cubic strontium tin oxide, biaxially strained by +3% in the (111) plane, cell otherwise fixed by SG4 → total energy per atom referenced to zero strain 24.56 meV atom⁻¹, average in-plane normal stress (+ tensile, − compressive) 9.443 GPa
RhPdP (P4/nmm) by r²SCAN → bulk elastic modulus 179 GPa
AgIrNi₂O₆ (R3) by SevenNet-0 (machine-learned potential) → isotropic shear modulus μ (Hill approximation) 30.09 GPa, VRH Young's modulus 82.38 GPa, elastic stiffness c11 151.2 GPa, elastic stiffness c12 89.39 GPa, elastic stiffness c13 77.61 GPa, elastic stiffness c33 150.8 GPa
Co₃Fe (Pmmn), at p = 5 GPa by SevenNet-l3i5 (machine-learned potential) → mean atomic volume 10.2 Å³/atom
C₅Si₄Ta (P3m1) by PET-MAD-S 1.6 (machine-learned potential) (remark: doubtful: the cell is unstable against strain in DFT) → bulk elastic modulus 207 GPa
calcium diiodide (Pnma) by r²SCAN → isotropic shear modulus μ (Hill approximation) 7.11 GPa, VRH Young's modulus 18.02 GPa, Poisson's ratio (Voigt–Reuss–Hill average) 0.267, polycrystalline longitudinal elastic wave velocity vl 2.414 km s⁻¹, isotropic aggregate VS 1.361 km s⁻¹, ΘD (elastic) 129.3 K
Ag₂Nb (Immm) by WC (remark: without LO-TO splitting) → highest optical phonon frequency at Γ 187 cm-1
MoNi₂Ru₂Si₆Ta (Cm), +3% axial strain in the [001] direction by vdW-DF → calculated energy band gap 0.00 eV
Ce₂Cl₂Ge (P3̄m1), at p = 8 GPa by rev-vdW-DF2 → lattice constant a 4.188 Å, c lattice constant 7.760 Å, volumetric mass density 5.971 g/cm³, ⟨dNN⟩ 2.798 Å, distance from germanium to the closest atom in its first coordination shell 2.899 Å, maximum first-shell bond length around germanium 2.899 Å
MnSb₂Yb (P4/nmm), moments alternating up-down-up-down by BLYP (remark: doubtful) → relative total energy (ferromagnetic start = 0) 4.083 meV per Mn atom
Cd₃Mg₂SSe₃Te (Cm) by PBEsol → calculated energy band gap 0.81 eV
GeN₂Ti₃ (P6₃/mmc) by MACE-MPA-0 (machine-learned potential) → bulk elastic modulus 203 GPa
N₄TaZr₄ (I4/m) by PET-OMAD-S (machine-learned potential) → elastic stiffness c44 84.78 GPa, Poisson's ratio (Voigt–Reuss–Hill average) 0.287, polycrystalline longitudinal elastic wave velocity vl 6.473 km s⁻¹, isotropic aggregate VS 3.538 km s⁻¹, ΘD (elastic) 504.1 K
C₃Ge₅NbSi₇ (R3m) by r²SCAN → formation energy from the elements 0.31 eV/atom
InIr₇ (Fm3̄m) by rSCAN (remark: doubtful) → mean density of states in a window of roughly ±0.2 eV centred on EF 0.707 states/eV per atom
Ba3Sn2O7 (Cmmm) by PBEsol → mean atomic volume 15.5 Å³/atom
HfS₇SeSn₃ (R3m), biaxially strained by -2.4% in the (0001) plane, cell otherwise fixed by SCAN → electron effective mass m* 0.39 m_0
SnTe₄Ti (P2/m) by HSE06 → calculated energy band gap 0.00 eV
BaNiPb₂ (Cmcm), -1% axial strain in the [100] direction by HSE06 → mean atomic volume 28.0 Å³/atom
Ba₂LaO₆Ru (P1̄) by optB88-vdW → largest atomic spin magnetic moment 1.863 Bohr magnetons; vs expt.: ordered moment = 1.96 μB (powder, for Ru, neutron diffraction)
Au₂Cd₂La (I4/mmm) by PBEsol → mean density of states in a window of roughly ±0.2 eV centred on EF 0.514 states/eV per atom
C₃N₆Y₂ (R3̄c), ε_biax = +2.4% in the (0001) plane by PET-OMat-S (machine-learned potential) → mean atomic volume 17.1 Å³/atom
D03-ordered triiron aluminide, +1.5% axial strain in the [110] direction by PBEsol+SOC → calculated energy band gap 0.00 eV; vs expt.: unstrained Fe3Al (Fm-3m): band gap = 0 eV (metallic, no gap)
EuFSbZn (P4/nmm) by v2-sregTM → calculated energy band gap 0.00 eV